DFT results

Task: estimate the HSE06 result for trigonal iron thiogallate.
Answer: calculated band gap 1.84 eV

Task: estimate the r2SCAN result for the Li-Cd-Al compound Li2CdAl (space group Pmma, No. 51).
Answer: calculated band gap 0.00 eV

Task: estimate the optB86b-vdW result for cotunnite-type barium chloride.
Answer: calculated band gap 4.96 eV

Q: What does HSE06 give for Li6Si2O7 (space group P-421m)?
A: The calculated band gap is 6.75 eV.

Task: estimate the DD-r2SCANH with spin-orbit coupling result for CuCdAlTe3 (space group Cm).
Answer: calculated band gap 1.49 eV

Q: What does r2SCAN give for Hf6Rh7Ga16 (space group Fm-3m)?
A: The calculated band gap is 0.00 eV.

Q: What does HSE06 give for CuIn3Sb2Te2 (space group P-4m2)?
A: The calculated band gap is 0.49 eV.

Task: estimate the DD-r2SCANH with spin-orbit coupling result for AgCd2InS4 (silver cadmium indium sulfide) (space group Pmn21, No. 31).
Answer: calculated band gap 2.30 eV

Task: estimate the HSE06 result for Ho3ScO6 (holmium scandium oxide) (space group R-3, No. 148) (remark: 4f levels left out).
Answer: calculated band gap 6.09 eV

Q: What does HSE06 give for Mg2Cd2Te3Se (space group Cm)?
A: The calculated band gap is 2.13 eV.

Task: estimate the r2SCAN+rVV10 result for the Hf-Pd compound Hf3Pd5 (space group P4/mmm, No. 123).
Answer: calculated band gap 0.00 eV

Q: What does HSE06 give for potassium tetratitanate (K2Ti4O9) (space group C2/m, No. 12)?
A: The calculated band gap is 4.82 eV.
Experimentally, it has a band gap of 3.54 eV (optical absorption edge).

Q: What does HSE06 give for layered Li2MnO3 (space group C2/m, No. 12)?
A: The calculated band gap is 4.13 eV.
When it is measured, the band gap is 2.17 eV (powder, diffuse reflectance).

Q: What does HSE06 give for GdBiTe3 (gadolinium bismuth telluride) (space group R3m, No. 160)?
A: The calculated band gap is 1.42 eV.

Q: What does r2SCAN give for BaLa8Ir5 (space group I4/m)?
A: The calculated band gap is 0.00 eV.

Q: What does DD-r2SCANH with spin-orbit coupling give for ordered Mg0.8Hg0.2Se (space group R3m, No. 160)?
A: The calculated band gap is 2.10 eV.

Task: estimate the G0W0 with spin-orbit coupling result for Ag3Sn2Si3P6 (space group I-43m).
Answer: calculated band gap 0.55 eV

Q: What does HSE06 give for SrCe(PO4)2 (space group C2/m)?
A: The calculated band gap is 3.09 eV.

Task: estimate the HSE06 result for Tl2MgSnS4 (space group I-42m).
Answer: calculated band gap 1.45 eV

Task: estimate the HSE06 result for γ-Ba4Ta2O9 (space group P63/m, No. 176).
Answer: calculated band gap 5.65 eV

Q: What does an optimally tuned hybrid with spin-orbit coupling give for Al5As3Se3 (space group Pmm2, No. 25)?
A: The calculated band gap is 2.64 eV.

Task: estimate the r2SCAN result for TlHo5Te4 (thallium holmium telluride) (space group I4/m, No. 87) (remark: 4f levels left out).
Answer: calculated band gap 0.00 eV

Task: estimate the DD-RSH-CAM with spin-orbit coupling result for Cu2ZnSnS4 (space group I-42m).
Answer: calculated band gap 1.55 eV

Q: What does HSE06 give for Cd2ZnTe2Se (space group Cmc21, No. 36)?
A: The calculated band gap is 1.69 eV.

Task: estimate the DD-RSH-CAM with spin-orbit coupling result for CuAl3P2Se2 (space group P-4m2).
Answer: calculated band gap 2.39 eV

Q: What does HSE06 give for α-cesium bifluoride?
A: The calculated band gap is 8.62 eV.

Task: estimate the HSE06 result for hexagonal molybdenum disilicide.
Answer: calculated band gap 0.54 eV

Task: estimate the r2SCAN result for BaMn2Sb2 (space group I4/mmm).
Answer: calculated band gap 0.54 eV
Measurements on it find a band gap of 0.41 eV (tetragonal ThCr2Si2-type, four-probe electrical resistivity).

Task: estimate the HSE06 result for Al2GeTe (space group I-42d, No. 122).
Answer: calculated band gap 1.61 eV

Task: estimate the r2SCAN result for Sr3TiO5 (strontium titanium oxide) (space group Pmmn, No. 59).
Answer: calculated band gap 3.27 eV

Q: What does HSE06+D3 give for HgZnSeS (space group R3m, No. 160)?
A: The calculated band gap is 1.28 eV.

Task: estimate the HSE06 result for SrSi6N8 (space group Imm2, No. 44).
Answer: calculated band gap 4.45 eV
Experiment gives it a band gap of 3.6 eV (powder, diffuse reflectance edge).